Computed values

cubic Mo₂TaTi [Fm3̄m, #225] by PBE (remark: without LO-TO splitting) → top zone-centre optical mode 257 cm^-1
hexagonal CoSe [P6₃/mmc, #194], under 6 GPa by PET-OMat-S (machine-learned potential) (remark: without LO-TO splitting) → top zone-centre optical mode 252 cm^-1
FePtNi6 [P4/mmm] by PET-OMat-S (machine-learned potential) (remark: without LO-TO splitting) → top zone-centre optical mode 273 cm^-1
rhombohedral Ni₂SSe [R3̄m, #166] by PBEsol (remark: without LO-TO splitting) → top zone-centre optical mode 273 cm^-1
trigonal AlAs₂Ga₂Sb [P3m1, #156], +1% uniaxial deformation along [112̄0] by r2SCAN (remark: without LO-TO splitting) → top zone-centre optical mode 335 cm^-1
SnSi7 [Amm2], -2% biaxial strain in the (001) plane by PBEsol (remark: doubtful: differences from other cells or methods may come from unequal k-meshes, smearings or other settings; without LO-TO splitting) → top zone-centre optical mode 498 cm^-1
trigonal PtS₂ [P3̄m1, #164] by PBE+D3(BJ) (remark: without LO-TO splitting) → top zone-centre optical mode 332 cm^-1 [experimental value: PtS2 (P-3m1): highest zone-centre phonon = 343 cm⁻¹ (film, Raman)]
cubic CCd₂ [Fm3̄m, #225] by MACE-MPA-0 (machine-learned potential) (remark: without LO-TO splitting) → top zone-centre optical mode 124 cm^-1
orthorhombic Al₃AsP₂ [Imm2, #44] by LDA (remark: without LO-TO splitting) → top zone-centre optical mode 437 cm^-1
trigonal Al₂Co [P3̄m1, #164] by EAM (force field) (remark: doubtful: it relaxed to a cell whose proportions differ from the given one's by over 8%; without LO-TO splitting) → top zone-centre optical mode 291 cm^-1
rhombohedral AlGaPSb [R3m, #160] by PBEsol (remark: without LO-TO splitting) → top zone-centre optical mode 378 cm^-1
tetragonal CoFe₂Mn [P4/mmm, #123] by MACE-MPA-0 (machine-learned potential) (remark: without LO-TO splitting) → top zone-centre optical mode 221 cm^-1
tetragonal OZn [P4₂/mmc, #131] by PBEsol (remark: without LO-TO splitting) → top zone-centre optical mode 615 cm^-1 [experimental value: OZn (P63mc): highest zone-centre phonon = 551.7 cm⁻¹ (single crystal, 10 K, inelastic neutron scattering)]
tetragonal CsF₂Na [P4/mmm, #123] by PBEsol (remark: without LO-TO splitting) → top zone-centre optical mode 253 cm^-1
tetragonal BiO₆ScSr₂ [P4/mmm, #123] by SevenNet-0 (machine-learned potential) (remark: without LO-TO splitting) → top zone-centre optical mode 642 cm^-1
InSe, sheet by PBE (remark: without LO-TO splitting) → top zone-centre optical mode 219 cm^-1
PdSeS [Pca21] by rVV10 (remark: without LO-TO splitting) → top zone-centre optical mode 347 cm^-1
tetragonal Sn [I4/mmm, #139] by GFN1-xTB (tight binding) (remark: without LO-TO splitting) → top zone-centre optical mode 230 cm^-1 [experimental value: Sn (β-Sn, I41/amd): highest zone-centre phonon = 132.5 cm⁻¹ (Γ5 mode, neutron scattering)]
monoclinic HfLi₅P₃ [C2/c, #15] by PET-OMat-S (machine-learned potential) (remark: without LO-TO splitting) → top zone-centre optical mode 443 cm^-1
tetragonal Ag₂Au₃Pt [P4mm, #99] by EAM (force field) (remark: without LO-TO splitting) → top zone-centre optical mode 163 cm^-1
tetragonal CuPtZr₂ [P4/mmm, #123] by PBEsol (remark: without LO-TO splitting) → top zone-centre optical mode 225 cm^-1
C [Fd-3m], +3% biaxial strain in the (001) plane, other dimensions held by AIREBO (force field) (remark: without LO-TO splitting) → top zone-centre optical mode 1541 cm^-1 [experimental value: unstrained C (diamond, Fd-3m): highest zone-centre phonon = 1332.3 cm⁻¹ (triply degenerate, only first-order mode, Raman)]
rhombohedral AlGaIn₂O₆ [R3, #146] by PBEsol (remark: without LO-TO splitting) → top zone-centre optical mode 652 cm^-1
tetragonal AsBr₃Mg₂Pb [P4/mmm, #123] by PET-OMat-S (machine-learned potential) (remark: without LO-TO splitting) → top zone-centre optical mode 154 cm^-1